With SCAN, we obtain for Ir$_4$Pd$_2$In$_5$Ga (I4/mmm) (remark: doubtful: it includes the strain energy of another functional's geometry) an excess enthalpy over a mechanical mixture of P4/mmm Ir$_2$PdGa$_3$ and P4/mmm Ir$_2$PdIn$_3$ of 8.187 meV per atom.
With r²SCAN, we obtain for CdBeSSe (P3m1) a theoretical direct gap E$_g$,dir of 1.344 eV.
Calculations on Rb2AgCuTe2 (P-6m2) with GGA-PBEsol yield a lowest ω$_{opt}$(Γ) (< 0 if imaginary) of 36.60 cm⁻¹, a mean κ$_{lat}$ (T = 300 K) of 1.005 W m⁻¹ K⁻¹, a κ$_L$ (⊥ c, 300 K) of 1.252 W m⁻¹ K⁻¹, a c-axis lattice thermal conductivity at 300 K of 0.511 W m⁻¹ K⁻¹ and an average lattice thermal conductivity of the isotopically pure crystal at 300 K of 1.011 W m⁻¹ K⁻¹.
With PET-OMAD-S+D3(BJ) (machine-learned potential), we obtain for As2SnSe5 (P1) a G$_{VRH}$ of 10.30 GPa, a Young's modulus E in the Hill approximation of 26.30 GPa and a ν$_H$ of 0.276.
Calculations on Zr3Pb (P63/mmc) (on the lattice of Zr3Ga) with HSE yield a mean density of states in a window of roughly ±0.2 eV centred on E$_F$ of 0.673 states/eV per atom.
With HSE, we obtain for BaRh$_2$Ge$_2$ (I4/mmm) a theoretical VBM–CBM gap of 0.00 eV.
With optB88-vdW, we obtain for Co3Ga2Al (P4/mmm) an average volume per atom of 12.0 Å^3/atom.
Calculations on Ge$_4$PbC$_3$ (P3m1) with MACE-MPA-0 (machine-learned potential) yield a bulk modulus B$_0$ of 63 GPa.
With r²SCAN+rVV10, we obtain for NiIn2 (Fm-3m) a mean density of states in a window of roughly ±0.2 eV centred on E$_F$ of 0.423 states/eV per atom and a ⟨v$_F$⟩ of 10.16 10⁵ m/s.
With PET-OMAD-S (machine-learned potential), we obtain for Al$_3$N$_2$Sb (P3m1) an average volume per atom of 15.0 Å^3/atom.
Calculations on AuZn$_5$ (P$\bar{6}$2m) with vdW-DF-C09 (remark: without LO-TO splitting) yield a maximum zone-center phonon frequency (no LO-TO splitting) of 288 cm⁻¹.
With GGA-PBEsol, we obtain for Pd (-0.8% strain applied along the [111] axis) an average volume per atom of 14.5 Å^3/atom. As measured, unstrained Pd (Fm-3m) has a volume of 14.71 Å³/atom (diffraction).
Calculations on MgHgO$_2$ (R$\bar{3}$m) with GGA-PBEsol yield an a-axis lattice constant of 3.200 Å, a c-axis lattice parameter of 17.98 Å, a mass per unit volume of 8.026 g/cm^3 and a ⟨d$_{NN}$⟩ of 2.006 Å.
Calculations on AlGeTe (R$\bar{3}$m) with rev-vdW-DF2 yield a heat of formation of -0.29 eV per atom.
Calculations on TaPd$_2$Al (P4/mmm) with HSE yield an average volume per atom of 15.0 Å^3/atom.
With GGA-PBEsol, we obtain for Ga$_4$AlSb$_5$ (R3m) (remark: without LO-TO splitting) a maximum zone-center phonon frequency (no LO-TO splitting) of 320 cm⁻¹.